Simulation summary

| crystal | space group | system | functional | remark | result | lab value |
|---|---|---|---|---|---|---|
| MgZn3S4 (magnesium zinc sulfide) | No. 25 | - | PBE | - | density 3.463 g/cm³; mean distance to the nearest neighbour 2.371 Å; lattice constant a 3.893 Å; lattice constant b 7.797 Å; lattice constant c 5.508 Å; mean distance from the S site to its 4 nearest neighbours 2.386 Å | - |
| cubic LaAlO3 | Pm-3m | +1% biaxial strain in the (001) plane | PBE | - | density 6.330 g/cm³; mean distance to the nearest neighbour 2.067 Å; shortest distance from O to its first shell of neighbours 1.892 Å; longest distance from O to its first shell of neighbours 1.925 Å; strain normal to the (001) plane -0.730 % | unstrained LaAlO3 (perovskite, R-3c): density = 6.532 g/cm³ (from unit-cell volume) |
| defect chalcopyrite ZnGa2S4 | I-4 | - | PBEsol | - | density 3.880 g/cm³; lattice constant a 5.255 Å; lattice constant c 10.32 Å | density = 3.8 g/cm³ (thiogallate), a = 5.274, c = 10.44 Å (defect chalcopyrite, 298 K, structure assignment uncertain) |
| TiCrB3 (titanium chromium boride) | No. 63 | - | PBEsol | - | density 5.136 g/cm³; mean distance to the nearest neighbour 1.935 Å; lattice constant a 3.097 Å; lattice constant b 18.53 Å; lattice constant c 2.981 Å; mean distance from the Cr site to its 12 nearest neighbours 2.310 Å | - |
| HfW3O8 | C2/m | - | PBEsol | - | density 10.41 g/cm³; mean distance to the nearest neighbour 1.985 Å; lattice constant a 9.895 Å; lattice constant b 5.589 Å; lattice constant c 4.949 Å; β of the conventional cell 90.55 ° | - |
| Rh-Mn compound RhMn | No. 221 | - | PBEsol | - | density 9.823 g/cm³; mean distance to the nearest neighbour 2.588 Å; lattice constant a 2.988 Å; mean distance from the Mn site to its 8 nearest neighbours 2.588 Å | a = 3.051 Å (β (CsCl type), quenched from 900/550 °C) |
| Rh-Cu compound RhCu3 | No. 65 | - | PBEsol | - | density 10.06 g/cm³; mean distance to the nearest neighbour 2.568 Å; lattice constant a 5.214 Å; lattice constant b 7.180 Å; lattice constant c 2.589 Å; mean distance from the Rh site to its 12 nearest neighbours 2.578 Å | - |
| AuBi4 | Ccce | - | PBEsol | - | density 11.80 g/cm³; mean distance to the nearest neighbour 2.936 Å; lattice constant a 6.613 Å; lattice constant b 13.04 Å; lattice constant c 6.740 Å; mean distance from the Bi site to its 4 nearest neighbours 3.127 Å | - |
| SrCaTiZrO6 | No. 216 | - | r2SCAN | - | density 4.681 g/cm³; mean distance to the nearest neighbour 2.135 Å; lattice constant a 8.014 Å; mean distance from the Ti site to its 6 nearest neighbours 1.945 Å | - |
| Cd3Mg3S5Se | No. 156 | - | r2SCAN | - | density 3.654 g/cm³; mean distance to the nearest neighbour 2.497 Å; lattice constant a 4.112 Å; lattice constant c 20.16 Å; mean distance from the Mg site to its 4 nearest neighbours 2.500 Å | - |
| wurtzite InN | P63mc | - | PBE | - | density 6.635 g/cm³; mean distance to the nearest neighbour 2.186 Å; lattice constant a 3.584 Å; lattice constant c 5.796 Å; mean distance from the In site to its 4 nearest neighbours 2.188 Å | density = 6.88 g/cm³ (hexagonal, 298 K), a = 3.544 Å |
| calcite-type CdCO3 | - | - | PBE | - | density 4.745 g/cm³; mean distance to the nearest neighbour 1.507 Å; lattice constant a 5.013 Å; lattice constant c 16.63 Å; mean distance from the Cd site to its 6 nearest neighbours 2.339 Å | density = 5.0265 g/cm³ (otavite, X-ray), a = 4.92, c = 16.298 Å (calcite type (otavite), 299 K, X-ray diffraction) |
| BaReSbBi | I4/mmm | - | PBEsol | - | density 9.655 g/cm³; mean distance to the nearest neighbour 2.996 Å; lattice constant a 4.267 Å; lattice constant c 24.72 Å; mean distance from the Ba site to its 12 nearest neighbours 3.659 Å | - |
| Ca2HfRuO6 (calcium hafnium ruthenium oxide) | No. 87 | - | PBEsol | - | density 6.311 g/cm³; mean distance to the nearest neighbour 2.069 Å; lattice constant a 5.483 Å; lattice constant c 7.976 Å; mean distance from the Ca site to its 12 nearest neighbours 2.785 Å | - |
| HfMoC2 (hafnium molybdenum carbide) | No. 166 | - | PBEsol | - | density 11.22 g/cm³; mean distance to the nearest neighbour 2.211 Å; lattice constant a 3.144 Å; lattice constant c 15.48 Å; mean distance from the Hf site to its 6 nearest neighbours 2.261 Å | - |
| WPtSi (tungsten platinum silicide) | No. 62 | - | PBEsol | - | density 15.76 g/cm³; mean distance to the nearest neighbour 2.381 Å; lattice constant a 5.952 Å; lattice constant b 3.974 Å; lattice constant c 7.253 Å; mean distance from the W site to its 15 nearest neighbours 2.905 Å | - |
| HfTiZr2O8 (hafnium titanium zirconium oxide) | No. 71 | - | PBE | - | density 5.986 g/cm³; mean distance to the nearest neighbour 2.033 Å; lattice constant a 6.372 Å; lattice constant b 6.827 Å; lattice constant c 6.846 Å; mean distance from the Zr site to its 6 nearest neighbours 2.107 Å | - |
| AuGaOSe | No. 25 | at 2 GPa | PBE+D3(BJ) | - | density 9.164 g/cm³; mean distance to the nearest neighbour 2.202 Å; mean distance from the Au site to its 8 nearest neighbours 2.783 Å | - |
| PdFeZn2 | P4/mmm | - | PBE | - | density 8.900 g/cm³; mean distance to the nearest neighbour 2.633 Å; lattice constant a 2.775 Å; lattice constant c 7.097 Å; mean distance from the Fe site to its 14 nearest neighbours 2.798 Å | - |
| WSTe | No. 160 | - | r²SCAN+D3(BJ) | - | density 8.902 g/cm³; mean distance to the nearest neighbour 2.521 Å; lattice constant a 3.346 Å; lattice constant c 19.83 Å; mean distance from the W site to its 3 nearest neighbours 2.428 Å | - |
| rock-salt BaTe | Fm-3m | +2.4% uniaxial strain along [001] | PBEsol | - | density 5.146 g/cm³; mean distance to the nearest neighbour 3.466 Å; shortest distance from Te to its first shell of neighbours 3.466 Å; longest distance from Te to its first shell of neighbours 3.558 Å; mean transverse strain -0.243 % | unstrained BaTe (Fm-3m): density = 5.13 g/cm³ (298 K) |
| Ti3S5Se | No. 156 | - | PBE+D3(BJ) | - | density 3.837 g/cm³; mean distance to the nearest neighbour 2.422 Å; lattice constant a 3.379 Å; lattice constant c 16.76 Å; mean distance from the Ti site to its 6 nearest neighbours 2.431 Å | - |
| WVSe4 (tungsten vanadium selenide) | No. 187 | - | PBE+D3(BJ) | - | density 7.789 g/cm³; mean distance to the nearest neighbour 2.508 Å; lattice constant a 3.285 Å; lattice constant c 12.56 Å; mean distance from the Se site to its 3 nearest neighbours 2.508 Å | - |
| TeMoO6 | P4mm | - | PBE | doubtful | density 4.727 g/cm³; lattice constant a 5.370 Å; lattice constant c 3.893 Å; mean distance from the Te site to its 5 nearest neighbours 1.920 Å | - |
| Ni-Ir compound NiIr | No. 166 | - | PBE | - | density 16.14 g/cm³; mean distance to the nearest neighbour 2.594 Å | - |
| Hf3W3Sb2 (hafnium tungsten antimonide) | No. 155 | - | PBEsol | - | density 15.17 g/cm³; mean distance to the nearest neighbour 2.704 Å; lattice constant a 7.427 Å; lattice constant c 9.146 Å; mean distance from the Hf site to its 14 nearest neighbours 3.061 Å | - |
| CuVP2S6 | No. 5 | - | rev-vdW-DF2 | - | density 3.244 g/cm³; mean distance to the nearest neighbour 2.129 Å; lattice constant a 5.898 Å; lattice constant b 10.26 Å; lattice constant c 6.543 Å; β of the conventional cell 107.5 ° | a = 5.95, b = 10.313, c = 6.699 Å (single crystal, 293 K, single-crystal X-ray diffraction, on the paper's own axes) |
| Li2Ca2AsSb | No. 99 | - | PBE | - | density 2.692 g/cm³; mean distance to the nearest neighbour 2.684 Å; lattice constant a 5.864 Å; lattice constant c 5.216 Å; mean distance from the Li site to its first shell of neighbours 3.015 Å | - |
| CsCl-type YZn | - | - | PBEsol | - | density 5.867 g/cm³; mean distance to the nearest neighbour 3.050 Å; lattice constant a 3.521 Å; mean distance from the Y site to its 8 nearest neighbours 3.050 Å | a = 3.558 Å (β' (ordered beta-brass type), single crystal, 4.2 K, X-ray diffraction) |
| Cd4Mg2S3Se3 | No. 164 | - | r2SCAN | - | density 5.538 g/cm³; mean distance to the nearest neighbour 2.737 Å; lattice constant a 3.879 Å; lattice constant c 19.13 Å; mean distance from the Mg site to its 6 nearest neighbours 2.665 Å | - |
| SbAlPAs | Pmm2 | - | PBE | - | density 3.933 g/cm³; mean distance to the nearest neighbour 2.497 Å; lattice constant a 4.000 Å; lattice constant b 4.357 Å; lattice constant c 6.168 Å; mean distance from the Sb site to its 4 nearest neighbours 2.760 Å | - |
| KMnH3 (potassium manganese hydride) | No. 221 | - | PBEsol | - | density 2.756 g/cm³; mean distance to the nearest neighbour 2.102 Å; lattice constant a 3.882 Å; mean distance from the K site to its 12 nearest neighbours 2.745 Å | - |